formula & symmetry & method & remark & result & experiment \\
\hline
Na2SO3 & P-3 & SCAN & - & length of lattice vector a 5.417 Å; cell length c 5.999 Å & a = 5.451, c = 6.152 Å (hexagonal) \\
Li$_{2}$In$_{2}$GeS$_{6}$ & Cc & vdW-DF-cx & - & length of lattice vector a 12.173 Å; b-axis lattice constant 7.084 Å; cell length c 12.147 Å; lattice angle β 110.34 degrees & a = 12.165, b = 7.084, c = 12.131 Å (single crystal, 296 K, single-crystal diffraction, on the paper's own axes) \\
pyrite-type OsS2 & Pa-3 & optB88-vdW & - & length of lattice vector a 5.690 Å & a = 5.62 Å (erlichmanite (pyrite type), synthetic) \\
tetraindium triselenide & Pnnm & vdW-DF2 & - & length of lattice vector a 13.056 Å; b-axis lattice constant 16.484 Å; cell length c 4.305 Å & a = 15.287, b = 12.306, c = 4.08 Å (powder X-ray diffraction, on the paper's own axes) \\
YAg$_{2}$ & I4/mmm & PBE & - & length of lattice vector a 3.749 Å; cell length c 9.271 Å & a = 3.701, c = 9.201 Å (MoSi2 type) \\
pyrite cobalt disulfide & - & revTPSS & - & length of lattice vector a 5.474 Å & a = 5.535 Å \\
trirutile nickel tantalate & - & HSEsol & - & length of lattice vector a 4.692 Å; cell length c 9.034 Å & a = 4.71, c = 9.12 Å (tetragonal, FeTa2O6 type) \\
NaIn(TeO3)2 & Pbca & rev-vdW-DF2 & - & length of lattice vector a 8.180 Å; b-axis lattice constant 13.714 Å; cell length c 10.767 Å & a = 8.265, b = 13.568, c = 10.673 Å (298 K, diffraction, on the paper's own axes) \\
pyrochlore lanthanum hafnate & Fd$\bar{3}$m & vdW-DF-cx & - & length of lattice vector a 10.731 Å & a = 10.792 Å (polycrystal, 295 K, synchrotron X-ray diffraction) \\
double perovskite tricalcium tungstate & - & BLYP & - & length of lattice vector a 5.622 Å; b-axis lattice constant 5.895 Å; cell length c 9.889 Å; lattice angle β 124.44 degrees & a = 5.54, b = 5.79 Å (powder XRD, on the paper's own axes) \\
SrCu$_{2}$O$_{2}$ & I4$_{1}$/amd & MS2 & - & length of lattice vector a 5.455 Å; cell length c 9.789 Å & a = 5.469, c = 9.826 Å (powder) \\
K$_{3}$SmGa$_{3}$B$_{12}$S$_{12}$I & P6$_{3}$22 & vdW-DF3-opt2 & - & length of lattice vector a 12.848 Å; cell length c 9.259 Å & a = 12.921, c = 9.318 Å (293 K, diffraction) \\
LiLuF4 & I41/a & r²SCAN & - & length of lattice vector a 5.121 Å; cell length c 10.541 Å & a = 5.132, c = 10.59 Å (scheelite type) \\
LiMgPO4 & Pnma & HSE06+D3 & - & length of lattice vector a 10.012 Å; b-axis lattice constant 5.828 Å; cell length c 4.630 Å & a = 10.147, b = 5.909, c = 4.692 Å (diffraction, on the paper's own axes) \\
Ca5(BO3)3F & Cm & AM05 & - & length of lattice vector a 8.118 Å; b-axis lattice constant 16.062 Å; cell length c 3.531 Å; lattice angle β 100.64 degrees & a = 8.129, b = 16.051, c = 3.539 Å (diffraction structure determination, on the paper's own axes) \\
cobalt phosphorus trisulfide & C2/m & RPBE & it relaxed far from the starting structure & length of lattice vector a 5.838 Å; b-axis lattice constant 10.111 Å; cell length c 8.590 Å; lattice angle β 108.79 degrees & a = 5.899, b = 10.214, c = 6.666 Å (298 K, synchrotron powder XRD, on the paper's own axes) \\
cubic cadmium indium sulfide & - & r2SCAN+rVV10 & - & length of lattice vector a 10.872 Å & a = 10.819 Å (spinel) \\
holmium cobaltite & Pnma & HSE06 & - & length of lattice vector a 5.374 Å; b-axis lattice constant 7.315 Å; cell length c 5.101 Å & a = 5.416, b = 7.375, c = 5.144 Å (diffraction, on the paper's own axes) \\
Bi2WO6 & Pca21 & LDA & - & length of lattice vector a 5.371 Å; b-axis lattice constant 16.312 Å; cell length c 5.358 Å & a = 5.434, b = 16.426, c = 5.456 Å (powder XRD, on the paper's own axes) \\
KBOC & R3m & BLYP & - & length of lattice vector a 10.223 Å; cell length c 9.190 Å & a = 10.062, c = 8.836 Å (293 K, diffraction) \\
lithium iron phosphate & Pnma & B3LYP & - & length of lattice vector a 10.447 Å; b-axis lattice constant 6.037 Å; cell length c 4.725 Å & a = 10.336, b = 6.006, c = 4.693 Å (293 K, diffraction, on the paper's own axes) \\
anglesite (PbSO4) & Pnma & r2SCAN+D3 & - & length of lattice vector a 8.430 Å; b-axis lattice constant 5.382 Å; cell length c 6.948 Å & a = 8.48 Å (synchrotron powder XRD, on the paper's own axes) \\
zinc oxide & - & r²SCAN & - & length of lattice vector a 3.238 Å; cell length c 5.216 Å & a = 3.25, c = 5.2 Å \\
NaCl-type strontium sulfide & - & SCAN & - & length of lattice vector a 6.008 Å & a = 6.01 Å (rock salt) \\
KAg2SbS4 & I-42m & rev-vdW-DF2 & - & length of lattice vector a 6.865 Å; cell length c 8.506 Å & a = 6.886, c = 8.438 Å (diffraction) \\
cubic rubidium calcium fluoride & - & r²SCAN & - & length of lattice vector a 4.450 Å & a = 4.445 Å (cubic perovskite) \\
Zr2InC MAX phase & P63/mmc & revPBE & - & length of lattice vector a 3.381 Å; cell length c 15.193 Å & a = 3.34, c = 14.91 Å (MAX phase) \\
magnesium bromide & P$\bar{3}$m1 & r2SCAN-L & - & length of lattice vector a 3.829 Å; cell length c 6.461 Å & a = 3.822, c = 6.269 Å (hexagonal) \\
cerium tetraboride & P4/mbm & HSEsol & - & length of lattice vector a 7.194 Å; cell length c 4.094 Å & a = 7.198, c = 4.085 Å (D1_e (ThB4 type)) \\
zirconium tin carbide MAX phase & - & LDA & - & length of lattice vector a 3.315 Å; cell length c 14.480 Å & a = 3.358, c = 14.57 Å (211 MAX phase) \\
half-Heusler TiNiSb & - & r2SCAN+D3 & - & length of lattice vector a 5.876 Å & a = 5.878 Å (diffraction) \\
tetravanadium heptoxide & P$\bar{1}$ & PBE+U & - & length of lattice vector a 5.608 Å; b-axis lattice constant 6.929 Å; cell length c 7.042 Å; α 63.24 degrees; lattice angle β 71.45 degrees; unit cell angle ∠(a, b) 76.47 degrees & a = 5.504 Å (four-circle X-ray diffraction, on the paper's own axes) \\